compound  space group  system  lab value  theory  remark  calculated band gap [eV]
SrLu2Se4  Fd-3m  -  -  B1WC  -  3.30
Mg2Zn3Te5  I-4m2  -0.75% uniaxial strain along [110]  -  HSE06 hybrid DFT  -  2.46
ZnGa2GeN4  I-42m  -  ZnGa2GeN4 (alloy, P63mc): band gap = 3.02 eV  SCAN+rVV10  -  1.98
wurtsalt ZnZrN2  -  -  -  r2SCAN+D3(BJ)-ATM  -  2.48
RbSiH2  C2  (100) plane strained biaxially by +1%  -  HSE06 hybrid DFT  -  2.89
Ba4Hf3PbO12  P4/mmm  -  -  AK13  -  1.28
rocksalt magnesium telluride  -  (111) plane strained biaxially by +1.5%  unstrained MgTe (phase not stated): band gap = 3.6 eV  PBEsol+D3(BJ)  doubtful: the gap is so narrow that the bands may be crossed or inverted  0.04
Ba2CuNiGe6  Amm2  at a pressure of 8 GPa  -  HISS+SOC  -  0.00
Al2Ga2SnAs2Se  C2  -  -  GW (G0W0 from HSE06)  -  1.64
SrTi2N3  Immm  -  -  DFT (PBEsol)  -  0.00
BaCaMo4O8  Amm2  +3.6% uniaxial strain along [001], other dimensions held  -  HISS+SOC  -  0.00
SrCaSc4O8  F-43m  (110) plane strained biaxially by +0.75%  -  HSE06 hybrid DFT  -  5.41
HfZrS4  C2/m  -  -  HSE06+D3(BJ)  -  1.64
MgVI4  R-3m  +3.6% uniaxial strain along [11-20]  -  rVV10  -  1.22
Pb2TeCl2  R-3m  -  -  DD-RSH-CAM  -  2.65
BaAg2F8  I422  -  -  optB88-vdW  -  1.61
MgSiO3  P21/m  -  MgSiO3 (enstatite, Pbca): band gap = 8.8 eV (300 K, normal-incidence specular reflectance)  DD-RSH-CAM  -  9.55
SrTiF6 (strontium hexafluorotitanate)  Fm-3m  lattice parameters set to SrGeF6 values  -  HSE06 hybrid DFT  -  7.30
La5TiIn2N2  I4/mmm  -  -  r2SCAN+SOC  -  0.00
KSr2O6I  R-3  (11-20) plane strained biaxially by -1.5%  -  optB86b-vdW  -  2.99
RaBe2As2  I4/mmm  -  -  DFT (PBEsol)  -  0.17
CsRbBi2S4  C2  shear strain of +1.2% between the [100] and [010] directions  -  HSE06 hybrid DFT  -  2.63
LiYS2  R-3m  -  -  LDA (VWN)  -  1.77
Pb2BeS3  Immm  -  -  HSE06 hybrid DFT  -  0.00